DFT results

Compound, Symmetry, System, expt., Functional, Remark, Result
tetragonal Ta-Co compound Ta₂Co, "I4/mcm, tetragonal", "(001) biaxial strain, ε = -3%", -, PBEsol, without LO-TO splitting, ω_max(Γ) 322 cm^-1
monoclinic Sn₂SiGe₃, "Cm, monoclinic", -, -, HSE06, -, calculated VBM–CBM gap 0.39 eV
monoclinic CoPt₇Ge₂ (cobalt platinum germanide), "Cm, monoclinic", -, -, r2SCAN, doubtful, density of states within about 0.2 eV of the Fermi energy 0.489 states/eV per atom
trigonal Al₃PAs₂, "P3m1, trigonal", "(0001) biaxial strain, ε = +2.4%", -, r2SCAN, -, out-of-plane strain normal to (0001) -1.121 %
monoclinic lead titanate (PbTiO₃), "P2₁/m, monoclinic", -, "PbTiO3 (P4mm): volume 12.66 Å³/atom (90 K, diffraction)", PBEsol, -, average volume per atom 15.2 Å^3/atom
hexagonal CsZnAs (cesium zinc arsenide), "P-6m2, hexagonal", -, -, vdW-DF3-opt2, -, formation energy from the elements -0.50 eV atom⁻¹
tetragonal ZrNi₂Si₂ (zirconium nickel silicide), "I4/mmm, tetragonal", lattice parameters set to TaNi₂Si₂ values, -, HSE06, -, density of states within about 0.2 eV of the Fermi energy 0.457 states/eV per atom
hexagonal CsY₂TlSe₄ (cesium yttrium thallium selenide), "P-6m2, hexagonal", uniaxial strain ε = -0.5% along [0001], -, PBEsol, -, strain energy 0.146 meV/atom; uniaxial stress (tension positive) -0.317 GPa
MnFe2Si, Fm-3m, "+1.6% biaxial strain in the (110) plane, other dimensions held", unstrained MnFe2Si (Fm-3m): saturation moment per atom 0.625 μB (isothermal magnetization at 100 K), MVS, -, net magnetization 1.75 μ_B/atom
InAlGa2PSb3, Cm, -, -, r2SCAN, -, Γ-point frequency of the computational cell's topmost phonon branch 360.2 cm^-1; formation energy referenced to the R3m phases of InGa₃PSb₃ and InAl₃PSb₃ 1.893 meV/atom
tetragonal Zr₂CuGe (zirconium copper germanide), "P4/mmm, tetragonal", -, -, HSEsol, -, calculated VBM–CBM gap 0.00 eV
orthorhombic Bi₂CaBaO₄I₂, "Amm2, orthorhombic", "(001) biaxial strain, ε = +1%", -, r2SCAN, -, static dielectric constant 15.1
monoclinic Ti-Pd compound Ti₂Pd₃, "C2/m, monoclinic", -, Ti2Pd3 (Cmcm): volume 15.33 Å³/atom (diffraction), EAM (force field), -, average volume per atom 16.3 Å^3/atom
Cd3Ga3Bi3SeS2, Cm, -, -, LDA, -, calculated VBM–CBM gap 0.00 eV
Fe3Ge, Pm-3m, -, Fe3Ge (P63/mmc): volume 12.21 Å³/atom (diffraction), PBEsol, -, average volume per atom 11.5 Å^3/atom
hexagonal Nb-Ag compound NbAg₂, "P6/mmm, hexagonal", -, -, vdW-DF, -, average volume per atom 18.3 Å^3/atom
In2SnBi2, C2/m, -, -, r2SCAN, doubtful, formation energy from the elements 0.10 eV atom⁻¹
Pt2Cl5F3, Cm, -, -, MACE-MPA-0 (machine-learned potential), without LO-TO splitting, ω_max(Γ) 578 cm^-1
Cd3HgS2Se2, R3m, "+3% biaxial strain in the (10-10) plane, other dimensions held", -, Stillinger-Weber (force field), -, strain energy 19.78 meV/atom; direction-averaged in-plane stress σip (positive for tension) 3.806 GPa
trigonal SrMgZn₂Ge₂ (strontium magnesium zinc germanide), "P-3m1, trigonal", "(0001) biaxial strain, ε = -0.8%", -, r2SCAN+rVV10, -, calculated VBM–CBM gap 0.00 eV
monoclinic CdPbSe₂ (cadmium lead selenide), "C2/m, monoclinic", -, -, r2SCAN, -, hole eff. mass (directional harmonic avg.) 0.314 m_e; isotropic shear modulus μ (Hill approximation) 25.36 GPa; isotropic Young's modulus in the Voigt–Reuss–Hill (VRH) scheme 66.28 GPa; Γ-point frequency of the computational cell's topmost phonon branch 159.7 cm^-1; formation energy referenced to the Fm-3m phases of PbSe and CdSe 15.25 meV/atom; Poisson's ratio (Voigt–Reuss–Hill average) 0.307
AgO, P42/mmc, -, -, vdW-DF, -, density of states within about 0.2 eV of the Fermi energy 0.478 states/eV per atom; mean carrier speed at the Fermi energy 3.355 10⁵ m/s
LiSmS2, R-3m, +3.38% shear strain between [0001] and [11-20], -, PBEsol, without LO-TO splitting, ω_max(Γ) 272 cm^-1
tetragonal TaNi₂Si₂ (tantalum nickel silicide), "I4/mmm, tetragonal", -, -, HSEsol, -, density of states within about 0.2 eV of the Fermi energy 0.259 states/eV per atom